Calculated properties

Within LMBJ, Cd2Cs2Cu2SSe3 (#8) is found to have a calculated band gap of 2.32 eV.

Within HSE06, O3Pu2 (#164) (+3.6% axial strain in the [11-20] direction) (remark: doubtful) is found to have a calculated band gap of 1.67 eV.

Within HSE06+D3, C6H6BFO2 (#14) is found to have a calculated band gap of 4.93 eV.

Within PBEsol+SOC, C4FeN6 (#136) is found to have a calculated band gap of 0.78 eV.

In2O4Sr3Te2 (#166) was studied in HSE06+D3(BJ), where its calculated band gap equals 0.00 eV.

ordered Bi2Se1.5Te1.5 (#160) was studied in HSE06+D3, where its calculated band gap equals 0.65 eV.

Au2P4Pb3Zn2 (#164) was studied in AM05, where its calculated band gap equals 0.00 eV.

Pd2PtZn6 (#12) ((001) biaxial strain, ε = -2.25%) was studied in PBEsol, where its calculated band gap equals 0.00 eV.

Within HSE06, Al4MnPd2 (#166) (with the lattice vectors of MnNi2Al4) is found to have a calculated band gap of 0.00 eV.

Within HSE06, Ge5In2Sn3Sr4Zn6 (#42) is found to have a calculated band gap of 0.00 eV.

Measurements on unstrained Tl3AsSe3 (R3m) find a band gap of 1.3 eV. Tl3AsSe3 (R3m) (+2.25% uniaxial strain along [1-100]) was studied in HSE06@PBE, where its calculated band gap equals 0.82 eV.

Within optPBE-vdW, Cd2Zn5S4Se3 (R3m) is found to have a calculated band gap of 0.78 eV.

Within HSE06+D3(BJ), C6H14N2Te10 (P-1) (-2.4% uniaxial strain along [100], other dimensions held) is found to have a calculated band gap of 1.23 eV.

CuLuO2 (#194) was studied in HSE06, where its calculated band gap equals 3.97 eV.

AsB2P (#122) (uniaxial strain ∥ [001]: +1.6%, transverse dimensions constant) was studied in HSE06, where its calculated band gap equals 1.84 eV.

Cr2Te3 (R-3) (on the lattice of Ti2Te3) was studied in HSE06, where its calculated band gap equals 0.00 eV.

PbSnZn2Te4 (C2/m) was studied in HSE06, where its calculated band gap equals 0.00 eV.

Within PBEsol, CGaTi2 MAX phase ((11-20) biaxial strain, ε = -3%) is found to have a calculated band gap of 0.00 eV.

Within DD-PBE0, BaO6SrVY (#82) is found to have a calculated band gap of 3.02 eV.

Within HSEsol, P3Ti7 (#186) is found to have a calculated band gap of 0.00 eV.

Within r2SCAN, La4NiO8 (#65) (-1% axial strain in the [001] direction) is found to have a calculated band gap of 0.96 eV.

Measurements on unstrained O2Zr (P21/c) find a band gap of 5.5 eV. baddeleyite (O2Zr) ([100], [010] shear strain component = +6.75%) was studied in MN15, where its calculated band gap equals 7.01 eV.

Ag8Au (#139) ((001) biaxial strain, ε = +1%) was studied in PBEsol, where its calculated band gap equals 0.00 eV.

In experiments on unstrained Pd2Si2U (ThCr2Si2 type, I4/mmm), the band gap is 0 eV (a metal, no gap). Within PBEsol, Pd2Si2U (#139) (+3.6% (001) biaxial strain, out-of-plane dimension fixed) is found to have a calculated band gap of 0.00 eV.

Within DD-r²SCANH, Pb2Al2O5 (Immm) is found to have a calculated band gap of 4.03 eV.

Ba5Bi2O2 (#123) was studied in r2SCAN, where its calculated band gap equals 0.53 eV.

Within PBEsol+D3, Ag2BeSSiTe3 (#1) is found to have a calculated band gap of 1.03 eV.

Within HSE06, MgPb3S4 (#166) is found to have a calculated band gap of 0.81 eV.

Within mBEEF, Pd2Sn7Y3 (#166) is found to have a calculated band gap of 0.00 eV.

Within DSH, C12H16CdN2O8 (#12) (P = 4.5 GPa) is found to have a calculated band gap of 5.98 eV.

Fe2O9RuSr3 (#164) ((11-20) biaxial strain, ε = -1%) was studied in HSE06, where its calculated band gap equals 0.00 eV.

Measurements on Lu2O2S (P-3m1) find a band gap of 4.48 eV (powder, diffuse reflectance). Within PBEsol, Lu2O2S (#164) is found to have a calculated band gap of 2.96 eV.